{"compound": "Hg1 Na2 O2", "space_group": "I4/mmm", "system": "uniaxial [100] strain of -1.5%", "measured": "unstrained Hg1 Na2 O2 (I4/mmm): volume = 15.58 Å³/atom (diffraction)", "method": "PBEsol+D3", "mean atomic volume [A^3/atom]": 14.5}
{"compound": "ordered Ga1.5Al1.5BP4", "space_group": "R3m", "method": "GFN1-xTB (tight binding)", "mean atomic volume [A^3/atom]": 19.4}
{"compound": "F2 Mg1", "space_group": "Pa-3", "method": "LDA", "total energy with respect to the rutile-type structure [meV per atom]": 40.80}
{"compound": "Al2 As1 In2 N3", "space_group": "Cm", "system": "using the In2Al2N3P cell parameters", "method": "r2SCAN", "nearest-neighbor distance averaged over all atoms [angstrom]": 2.015, "mean distance between the arsenic site and the 4 closest atoms [angstrom]": 2.352}
{"compound": "Sn5 Sr1 Te6", "space_group": "C2/m", "method": "rev-vdW-DF2", "remark": "doubtful: it includes the strain energy of another functional's geometry", "E_f [eV/atom]": -0.54}
{"compound": "ZrTiCl4F2", "space_group": "I4/mmm", "method": "SOGGA", "computed band-gap energy [eV]": 0.00}
{"compound": "MnGa2Se4", "space_group": "I-42m", "measured": "MnGa2Se4 (I-4): ordered moment = 4.8 μB (for Mn, neutron powder diffraction at 4.2 and 3 K)", "method": "PBEsol", "largest on-site spin moment [Bohr magnetons]": 4.119}
{"compound": "Nb1 O5 V1", "space_group": "P4/nmm", "method": "r²SCAN+D3(BJ)", "remark": "doubtful", "average electron effective mass [m₀]": 1.59}
{"compound": "α-CF4", "system": "under 1 GPa pressure", "method": "rVV10", "computed lowest direct band-gap energy E_dir [eV]": 9.260}
{"compound": "ordered Mg0.125Zn0.875S0.125Se0.875", "space_group": "P3m1", "method": "LDA", "remark": "doubtful: it includes the strain energy of another functional's geometry", "E_f [eV/atom]": -0.75}
{"compound": "GaAl2N3", "space_group": "Imm2", "system": "on the lattice of ScAl2N3", "measured": "GaAl2N3 (alloy, P63mc): band gap = 4.87 eV (film, optical transmittance and reflectance)", "method": "HSE06", "computed band-gap energy [eV]": 3.88}
{"compound": "CsSnGaF6", "space_group": "P1", "method": "HSE06", "remark": "doubtful: this method may have relaxed the cell to another structure than the given one", "computed lowest direct band-gap energy E_dir [eV]": 6.050}